Calculated properties

θ-Fe3C(120) / DFT-r2SCAN / specific surface energy 2.3 J/m2
3C-SiC (space group F-43m) / AFQMC on cohesion (with the RPA's size correction) / atomisation energy per atom calculated with AFQMC 6.47 eV per atom / fraction of the cohesive energy due to electron correlation 31 %; vs experimental value: cohesive energy 6.15 eV per atom (zincblende)
hexagonal LiBeSb(0001) (space group P6_3mc) / DFT-r2SCAN / specific surface energy 0.5 J/m2
monoclinic SrMn4O8 (space group C2/m) / r2SCAN+U (remark: the magnetic order is undecided) / magnetic moment 1.1 μB/atom
Ca4Ni3C5 (space group C2/m), (111) surface, no spin / DFT-r2SCAN / work function Φ 2.6 eV
tetragonal Zn2TiO4 (space group P4_322) / the RPA on the bulk modulus (on r2SCAN's orbitals) / B_RPA 180 GPa; vs experimental value: Zn2TiO4 (alloy, Fd-3m): bulk modulus 162 GPa (synchrotron XRD in a diamond-anvil cell)
monoclinic MnCoSi2 (space group P2_1) / DFT-r2SCAN / modulus of elasticity in shear 114 GPa / Young modulus 288 GPa
orthorhombic Ti2BC (space group Cmcm) / DFT-r2SCAN / mean atomic volume 11 Å³/atom
monoclinic Ca2NdFeO6 (space group Pc) / DFT-r2SCAN (remark: 4f moments left out) / magnetic moment 0.0 μB/atom
tetragonal Y3Ru2Cd (space group P4/mmm) / DFT-r2SCAN / mean atomic volume 22 Å³/atom
6H-BaTcO3 (space group P6_3/mmc), without spin polarization / DFT-r2SCAN / modulus of elasticity in shear 65.3 GPa / Young modulus 173 GPa
hexagonal LiMgAlH6 (space group P6_3) / DFT-r2SCAN / mean atomic volume 10 Å³/atom
monoclinic MgAl10O16 (space group Cm) / diffusion Monte Carlo on cohesion (with LDA's fixed nodes) / atomisation energy per atom calculated with diffusion QMC 6.33 eV per atom
Zr2Zn (space group I4/mmm), (102) surface / DFT-r2SCAN / specific surface energy 1.8 J/m2
cubic La3PdIn (space group Pm-3m) / DFT-r2SCAN / density ρ 5.97 g/cm3 / energy above the convex hull of competing phases 278 meV/atom / cohesive energy per atom 4.01 eV per atom / total density of states (TDOS) at EF 1.18 per eV per atom
wurtzite-stannite Cu2MgSiS4 / r2SCAN+rVV10 / mean atomic volume 18 Å³/atom; vs experimental value: volume 18.83 Å³/atom (293 K, diffraction)